GGA-PBE predicts that wurtzite InN (P63mc) has a formation enthalpy of 0.08 eV per atom. Experiment gives it a formation enthalpy of -4.8 kcal/mol (298 K).

DFT-LDA gives Fe2CoNi (Pmmm) a formation enthalpy of 0.01 eV per atom.

r²SCAN predicts that a sheet of monoclinic SnPtS2Se2 (Pm) (1-layer) (remark: doubtful: it includes the strain energy of another functional's geometry) has a formation enthalpy of -0.45 eV per atom.

DFT-LDA gives FeB-type HfSi (Pnma) (remark: doubtful: it includes the strain energy of another functional's geometry) a formation enthalpy of -0.90 eV per atom. Experimentally, it has a formation enthalpy of -34 kcal/mol (298 K, listed as formation energy).

DFT-LDA predicts that monoclinic B2PN (Cm) (remark: doubtful: it includes the strain energy of another functional's geometry) has a formation enthalpy of -0.65 eV per atom.

DFT-LDA gives spinel ZnIn2O4 (Fd-3m) (remark: doubtful: it includes the strain energy of another functional's geometry) a formation enthalpy of -1.77 eV per atom.

rSCAN gives monoclinic HfTiMoN3 (Pm) (remark: doubtful: it includes the strain energy of another functional's geometry) a formation enthalpy of -1.48 eV per atom.

r2SCAN+rVV10 gives rhombohedral InBP2 (R3m) (remark: doubtful: it includes the strain energy of another functional's geometry) a formation enthalpy of 0.07 eV per atom.

PET-OMat-S (machine-learned potential) gives trigonal Sn3SiGe4 (P3m1) a formation enthalpy of 0.11 eV per atom.

PET-OMat-S (machine-learned potential) gives AlIn2GaP3As (P1) a formation enthalpy of -0.34 eV per atom.

GGA-PBEsol gives trigonal Zn2PI (P3m1) a formation enthalpy of -0.32 eV per atom.

WC gives orthorhombic W2MoSi6 (C222) (remark: doubtful: it includes the strain energy of another functional's geometry) a formation enthalpy of -0.41 eV per atom.

r²SCAN gives moganite (SiO2) (C2/c) a formation enthalpy of -3.06 eV per atom. In experiments on SiO2 (alpha quartz, P3121), the formation enthalpy is -910.7 kJ/mol (single crystal, 298.15 K).

revTPSS predicts that monoclinic Bi4Se5Te (C2/m) (remark: doubtful: it includes the strain energy of another functional's geometry) has a formation enthalpy of -0.36 eV per atom.

r²SCAN gives hexagonal KHgAs (P6_3/mmc) a formation enthalpy of -0.46 eV per atom.

revPBE predicts that orthorhombic La2HfZrO7 (Imma) (remark: doubtful: it includes the strain energy of another functional's geometry) has a formation enthalpy of -3.54 eV per atom.

GGA-PBE gives MgZnCd6S3Se5 (Cm) a formation enthalpy of -0.71 eV per atom.

GGA-PBE gives a sheet of Mo3SeS2Te3 (remark: doubtful: it includes the strain energy of another functional's geometry) a formation enthalpy of -0.51 eV per atom.

GGA-PBE gives InMn2AlGe2 (P4mm) a formation enthalpy of -0.06 eV per atom.

GGA-PBE gives In8AlGaSb10 (Cm) a formation enthalpy of -0.13 eV per atom.

DFT-LDA predicts that tetragonal Ba3SrSc2Nb2O12 (P4mm) (remark: doubtful: it includes the strain energy of another functional's geometry) has a formation enthalpy of -3.41 eV per atom.

PW91 gives fluorite-type NiSi2 (remark: doubtful: it includes the strain energy of another functional's geometry) a formation enthalpy of -0.32 eV per atom. When NiSi2 (Fm-3m) is measured, the formation enthalpy is -86.5 kJ/mol (298 K).

GGA-PBEsol predicts that ZrTiO4 (P21) has a formation enthalpy of -3.31 eV per atom. Experiment gives ZrTiO4 (orthorhombic alpha-PbO2 type, disordered, Pbcn) a formation enthalpy of -2015 kJ/mol (powder, 298 K, oxide-melt solution calorimetry with tabulated oxide enthalpies).

PET-OMat-S (machine-learned potential) predicts that orthorhombic Na2AuAs (Cmcm) has a formation enthalpy of -0.50 eV per atom.

GGA-PBEsol predicts that monoclinic TaNb3P3N (Pm) has a formation enthalpy of -0.98 eV per atom.

DFT-LDA gives orthorhombic Ti2N2O (Cmc2_1) (remark: doubtful: it includes the strain energy of another functional's geometry) a formation enthalpy of -2.12 eV per atom.

LAK predicts that Sc8Te (P-62m) (remark: doubtful: it includes the strain energy of another functional's geometry) has a formation enthalpy of -0.28 eV per atom.

r²SCAN gives a sheet of rhombohedral BiAsSeTe2 (R3m) (1-layer) (remark: doubtful: it includes the strain energy of another functional's geometry) a formation enthalpy of -0.14 eV per atom.

GGA-PBEsol predicts that hexagonal TaN (P-62m) has a formation enthalpy of -1.37 eV per atom. In the lab, TaN (phase not stated) shows a formation enthalpy of -58.2 kcal/mol (298 K).

MACE-MPA-0 (machine-learned potential) predicts that cubic Mg4SnSiO8 (F-43m) has a formation enthalpy of -2.62 eV per atom.

DFT-LDA predicts that monoclinic Cu2Ag3Al (P2/m) (remark: doubtful: it includes the strain energy of another functional's geometry) has a formation enthalpy of 0.04 eV per atom.

PET-OMat-S (machine-learned potential) predicts that Al5P2As3 (Imm2) has a formation enthalpy of -0.54 eV per atom.